According to optB88-vdW, Na4BaP2 [R-3m, No. 166] (at the lattice parameters of Na4RaP2) has a theoretical smallest direct gap of 0.845 eV.
According to DD-PBE0, Fr2Na3I2Br3 [C2/m, No. 12] has a theoretical smallest direct gap of 5.992 eV.
According to rMS-RPBEl, Rb2PtC2 [P-3m1, No. 164] (at the lattice parameters of Cs2PtC2) has a theoretical smallest direct gap of 0.967 eV.
At the rVV10 level, As2Se3 [C2/m, No. 12] (-3% [100] uniaxial strain) shows a theoretical smallest direct gap of 0.501 eV. In experiments on unstrained As2Se3 (phase not stated), the smallest direct gap is 2.0 eV (single crystal, 300 K, optical absorption).
According to B1WC, Sn3AsO4F3 [R3, No. 146] has a theoretical smallest direct gap of 4.718 eV.
At the r²SCAN level, Fr2Tl2I3Br [Pm, No. 6] shows a theoretical smallest direct gap of 3.379 eV.
At the HSE level, Li2O [Fm-3m] (+2.4% biaxial strain in the (110) plane, other dimensions held) shows a theoretical smallest direct gap of 6.734 eV.
At the r²SCAN level, SrMoO4 [R-3m, No. 166] (at the lattice parameters of SrUO4) shows a theoretical smallest direct gap of 1.201 eV.
According to HSE03, HfPt3S8 [P-3m1, No. 164] has a theoretical smallest direct gap of 1.623 eV.
At the HSE level, CsRb3K2As2 [P3m1, No. 156] shows a theoretical smallest direct gap of 0.622 eV.
According to r²SCANh, Mg2Cd4SeTe5 [P3m1, No. 156] has a theoretical smallest direct gap of 1.603 eV.
At the GGA-PBEsol level, Ca3SnSe4 [P4/mmm, No. 123] (under 0.5 GPa) shows a theoretical smallest direct gap of 0.243 eV.
At the HSE level, Sn2GeSi [C2, No. 5] (-1.2% [100] uniaxial strain) shows a theoretical smallest direct gap of 0.625 eV, an energy relative to the unstrained cell of 1.310 meV/atom and a uniaxial stress, positive in tension of -1.275 GPa.
At the HISS level, KSbS2 [P-3m1, No. 164] shows a theoretical smallest direct gap of 2.162 eV, a hole mass (harmonic mean over directions) of 0.876 m_e, a shear modulus (Hill average) of 25.04 GPa, a Young's modulus (Hill average) of 63.34 GPa, an elastic constant C11 of 85.08 GPa and an elastic constant C12 of 30.73 GPa. Experimentally, KSbS2 (C2/c) has a band gap of 1.67 eV (polycrystal, 300 K, database entry flagged as not calculated).
According to M08-HX, InGa2AlAs4 [Pmm2] has a theoretical smallest direct gap of 3.750 eV.
At the M06-SX level, Mg2Zn3Se2Te3 [R3m] shows a theoretical smallest direct gap of 1.960 eV.